Calculated properties

crystal & symmetry & case & theory & remark & result & measured \\
\hline
CaZrBi2 & R-3m & - & DFT (PBEsol) & - & volume per atom 28.9 Å3/atom & - \\
triclinic Al$_{2}$AsPSe$_{6}$Te$_{2}$ & P1, #1 & - & DFT (PBEsol) & without LO-TO splitting & maximum zone-center phonon frequency (no LO-TO splitting) 404 cm^-1 & - \\
tetragonal TaAs & I4$_{1}$md, #109 & +1.5% shear strain between [001] and [110] & DFT (PBEsol) & without LO-TO splitting & maximum zone-center phonon frequency (no LO-TO splitting) 260 cm^-1 & unstrained TaAs (non-centrosymmetric body-centred tetragonal, I41md): highest zone-centre phonon = 260.9 cm⁻¹ (single crystal, 300 K, polarized Raman scattering) \\
tetragonal CuBaGe$_{3}$ & I4mm, #107 & - & MVS & - & density of states within about 0.2 eV of the Fermi energy 0.172 states/eV per atom & - \\